First-principles data

| Compound | Space group | observed | Functional | Remark | ω_max(Γ) [cm⁻¹] |
|---|---|---|---|---|---|
| Cs2PtF6 | P-3m1 | highest zone-centre phonon = 590.7 cm⁻¹ (low-temperature Raman) | DFT (r2SCAN) | without LO-TO splitting | 578 |
| scheelite-type UGeO4 | - | - | r²SCAN+U | without LO-TO splitting | 770 |
| olivine-type Mg2GeS4 | - | - | DFT (r2SCAN) | without LO-TO splitting | 430 |
| calcium bismuth oxide Ca2Bi2O5 | P-1 | - | DFT (r2SCAN) | without LO-TO splitting | 640 |
| Ta2Ir2InSb | I-42d | - | DFT (r2SCAN) | without LO-TO splitting | 214 |
| Ge3SiO8 | P3221 | - | DFT (r2SCAN) | without LO-TO splitting | 1061 |
| CrTiGeO6 | P42nm | - | r²SCAN+U | has imaginary modes; without LO-TO splitting | 820 |
| As2TeSe2 | R-3m | - | r²SCAN+rVV10 | has imaginary modes; without LO-TO splitting | 231 |
| antiperovskite Mg3BiN | - | - | DFT (r2SCAN) | without LO-TO splitting | 418 |
| ZnGeN2 | I-42d | ZnGeN2 (Pna21): highest zone-centre phonon = 785.9 cm⁻¹ (single crystal, polarized micro-Raman) | DFT (r2SCAN) | without LO-TO splitting | 766 |
| zirconium nickel phosphide ZrNiP2 | P4/nmm | - | DFT (r2SCAN) | without LO-TO splitting | 355 |
| Ho2CF2 | P-3m1 | - | DFT (r2SCAN) | without LO-TO splitting | 562 |
| cesium oxide Cs2O2 | Immm | highest zone-centre phonon = 742.5 cm⁻¹ (powder, Raman) | r²SCAN+rVV10 | without LO-TO splitting | 828 |
| indium tantalum oxide InTaO3 | C2/m | - | DFT (r2SCAN) | without LO-TO splitting | 924 |
| Cu2Al2Te3S | C2 | - | r²SCAN+rVV10 | without LO-TO splitting | 392 |
| Sr3BiP | Pnma | - | r²SCAN+rVV10 | without LO-TO splitting | 271 |